Calculated properties

cobalt boride CoB (I4$_1$/amd, #141) by PBEsol -> volume 8 Å³ per atom [measured: CoB (Pnma): volume 7.86 Å³/atom (diffraction)]
ordered Si$_{0.5}$Sn$_{0.5}$ (I2$_1$3, #199) by LDA -> volume 23 Å³ per atom
ordered MgS$_{0.75}$Te$_{0.125}$Se$_{0.125}$ (I$\bar{4}$2m, #121) by LDA -> volume 24 Å³ per atom
ordered Cs$_{0.75}$Rb$_{0.25}$Se$_3$ (P1, #1) by PET-OMat-S (machine-learned potential) -> volume 38 Å³ per atom
PdTl$_2$Br$_2$Cl$_4$ (I4/mmm, #139) by r2SCAN -> volume 28 Å³ per atom
K$_4$Ag$_2$SbBi (Amm2, #38) by N12 -> volume 35 Å³ per atom
titanium tin oxide TiSn$_7$O$_{16}$ (C2, #5) by PBEsol -> volume 12 Å³ per atom
CoCu3 (P-6m2) by EAM (force field) -> volume 12 Å³ per atom